Crystal & Symmetry & Case & Theory & Remark & V/N [Å^3/atom] & observed \\
\hline
Ge3Sc2Se3Te3 & R3m & at 2 GPa & rev-vdW-DF2 & - & 24.8 & - \\
ScPt2Cd & P4/mmm & - & r2SCAN meta-GGA & - & 17.4 & - \\
Ga5NSb4 & Imm2 & - & DFT (PBEsol) & - & 24.2 & - \\
defect chalcopyrite manganese gallium selenide & - & +0.5% uniaxial strain along [001] & DFT (PBEsol) & - & 24.2 & unstrained MnGa2Se4 (I-4): volume 24.76 Å³/atom (diffraction) \\
HfZr3Sb2As2 & P-6m2 & - & SevenNet-0 (machine-learned potential) & - & 22.4 & - \\
Ta2TiSi2C5 & P3m1 & P3m1 order with 30% unlike pairs & DFT (PBEsol) & - & 12.3 & - \\
NbHf2TiO8 & C222 & - & r2SCAN meta-GGA & - & 13.3 & - \\
VHfO4 & I4_1md & +1.5% uniaxial strain along [100] & r2SCAN meta-GGA & - & 11.2 & - \\
iron tetraboride & Pnnm & +1.5% biaxial strain in the (001) plane & r2SCAN meta-GGA & - & 7.3 & unstrained FeB4 (Pnnm): volume 7.28 Å³/atom (diffraction) \\
PtNi3Co2Si6 & Pm & - & r2SCAN meta-GGA & - & 11.8 & - \\
CaMg2CdTe3Se & P1 & - & HSE06 hybrid DFT & - & 27.8 & - \\
SnTiZrS6 & R3 & - & rev-vdW-DF2 & - & 21.6 & - \\
ordered Ta0.5Nb0.5P & Pc & - & r2SCAN meta-GGA & - & 15.8 & - \\
ordered Cd0.25Zn0.75O & R-3m & -1% biaxial strain in the (0001) plane & r2SCAN meta-GGA & - & 10.5 & - \\
Al5Ni3IrRu & P-1 & P-1 order with 33% unlike pairs & PET-OMat-S (machine-learned potential) & - & 13.8 & - \\
CsCl-type RhIn & Pm-3m & - & MS-B86bl & - & 16.5 & volume 16.32 Å³/atom (diffraction) \\
Sn2CaBaO6 & R32 & - & DFT (PBEsol) & - & 13.4 & - \\
MnGe4S5 & I4 & no spin & DFT (PBEsol) & - & 17.9 & - \\
URbF6 & R-3 & - & SevenNet-0 (machine-learned potential) & - & 19.2 & - \\
Fe5PdB2 & Immm & no spin & DFT (PBEsol) & - & 9.7 & - \\
tin & Cmcm & - & r2SCAN meta-GGA & - & 38.1 & Sn (I41/amd): volume 27.06 Å³/atom (298 K, diffraction) \\
Ga2AgMn & P4/mmm & - & MS2 & - & 14.6 & - \\
NbInCN & P-6m2 & - & vdW-DF3-opt2 & - & 12.2 & - \\
AgMo6Se8 Chevrel phase & - & - & r2SCAN meta-GGA & - & 21.0 & - \\
CrBi3Se6S2 & C2/m & - & rev-vdW-DF2 & doubtful: it relaxed to a cell whose proportions differ from the given one's by over 8% & 25.1 & - \\
Cu2Zr8AsP & P4/m & at 20 GPa & SevenNet-l3i5 (machine-learned potential) & - & 17.1 & - \\
HgPb3Se2Te2 & Cmmm & +1.2% biaxial strain in the (010) plane & DFT (PBEsol) & - & 30.2 & - \\
indium antimonide & Cmcm & at 2 GPa & PET-OMAD-S (machine-learned potential) & - & 26.0 & InSb (F-43m) at ambient pressure: volume 33.98 Å³/atom (diffraction) \\
SnHg2GeSb3P & P1 & at 4 GPa & DFT (PBEsol) & - & 27.1 & - \\
Ni4Co5Ir & P3m1 & at 2.5 GPa & MACE-MPA-0 (machine-learned potential) & - & 11.4 & - \\
Sr4In4AsP3 & Pm & - & DFT (PBEsol) & - & 27.2 & - \\
Cu3CoTi4 & I4mm & +0.8% biaxial strain in the (001) plane & SevenNet-l3i5 (machine-learned potential) & - & 14.2 & - \\